DFT results

| Formula | Symmetry | System | Theory | Remark | Cell volume per atom [Å^3/atom] | measured |
|---|---|---|---|---|---|---|
| KScSn2O6 | Amm2 | - | MACE-MPA-0 (machine-learned potential) | - | 14 | - |
| Co3NiSi8 | Cmmm | - | PET-OMat-S (machine-learned potential) | - | 13 | - |
| La₂Rh₂Cd | P4/mbm | - | RPBE | - | 24 | - |
| Ti3Ga | P4/mmm | - | DFT-PBEsol | doubtful: it relaxed to a cell whose proportions differ from the given one's by over 8% | 16 | Ti3Ga (P63/mmc): volume 16.54 Å³/atom (diffraction) |
| ordered Sc₀.₈₇₅Al₀.₁₂₅N | C2/m | - | PET-OMat-S (machine-learned potential) | - | 11 | - |
| TiSnO₄ | Cmmm | - | SevenNet-0+D3(BJ) (machine-learned potential) | - | 11 | - |
| Co4SnP | P-6m2 | at 16 GPa | DFT-PBE | - | 11 | - |
| Bi₂ScAlO₆ | P4/mmm | at a pressure of 8 GPa | DFT-r2SCAN | - | 11 | - |
| Sr₂SI₂ | Ibam | - | DFT (LDA) | doubtful: it relaxed to a cell whose proportions differ from the given one's by over 8% | 35 | - |
| LaTa₃O₉ | C2/m | +1% axial strain in the [010] direction | DFT-PBEsol | - | 14 | unstrained LaTa3O9 (Pnma): volume 12.11 Å³/atom (diffraction) |
| GaAsP2S6 | R3 | - | r²SCAN+rVV10 | - | 23 | - |
| CsCl-type SiRu | Pm-3m | -0.8% biaxial strain in the (001) plane | PET-OMat-S (machine-learned potential) | - | 13 | - |
| Se | P3₁21 | +1% (0001) biaxial strain | r²SCAN+D3(BJ) | doubtful: it relaxed to a cell whose proportions differ from the given one's by over 8% | 27 | unstrained Se (P3121): volume 27.26 Å³/atom (diffraction) |
| ordered PbZr₀.₅Ti₀.₅O₃ | Pmm2 | Pm starting geometry | DFT-PBEsol | - | 14 | - |
| SnSi₅ | Imm2 | - | vdW-DF-cx | - | 23 | - |
| In₂B₂P₃Sb | Amm2 | - | DFT-PBEsol | - | 19 | - |